Task: estimate the PBE result for monoclinic N3 Nb1 Ta1 V1 [Pm, #6] ((100)-plane biaxial strain: +1.2%).
Answer: atomic volume 10.4 Å3/atom

Q: What does PET-MAD-S 1.6+D3(BJ) (machine-learned potential) give for trigonal S2 Se6 Sn3 Ti1 [P3m1, #156] (P = 1.5 GPa)?
A: The atomic volume is 23.4 Å3/atom.

Task: estimate the PBE result for rhombohedral Cu1 Pb4 S4 Se4 [R3m, #160] ((0001)-plane biaxial strain: +2.4%).
Answer: atomic volume 28.4 Å3/atom

Q: What does PBEsol give for Al3GaN4 [Pm-3m] (at 4 GPa)?
A: The atomic volume is 8.5 Å3/atom.

Task: estimate the PET-OMat-S (machine-learned potential) result for Mn2HgCd [Fm-3m] (+2.4% uniaxial strain along [111]).
Answer: atomic volume 18.4 Å3/atom

Task: estimate the LDA result for trigonal N2 Ta1 W1 [P3m1, #156] (+2% strain applied along the [0001] axis).
Answer: atomic volume 12.0 Å3/atom

Q: What does PBE give for trigonal La1 O3 Y1 [P3m1, #156] (P = 10 GPa)?
A: The atomic volume is 14.2 Å3/atom.

Q: What does MACE-MPA-0+D3(BJ) (machine-learned potential) give for rhombohedral Bi1 C2 Ta1 [R3m, #160] (remark: doubtful: it relaxed to a cell whose proportions differ from the given one's by over 8%)?
A: The atomic volume is 17.1 Å3/atom.

Q: What does rev-vdW-DF2 give for rhombohedral Cr1 Cu1 I1 N1 [R3m, #160] (P = 1 GPa) (remark: not the ground state)?
A: The atomic volume is 17.2 Å3/atom.

Q: What does PBE+U give for tetragonal Ba2 Mn1 O7 Sn2 [P-421m, #113]?
A: The atomic volume is 19.2 Å3/atom.

Task: estimate the GFN1-xTB (tight binding) result for AlB7N8 [Imm2] (remark: doubtful: it relaxed to a cell whose proportions differ from the given one's by over 8%).
Answer: atomic volume 10.8 Å3/atom

Q: What does SevenNet-l3i5 (machine-learned potential) give for hexagonal Co5 Y1 [P6/mmm, #191] ((0001)-plane biaxial strain: -1.5%)?
A: The atomic volume is 13.6 Å3/atom.
Experiment gives unstrained Co5 Y1 (P6/mmm) a volume of 14.06 Å³/atom (diffraction).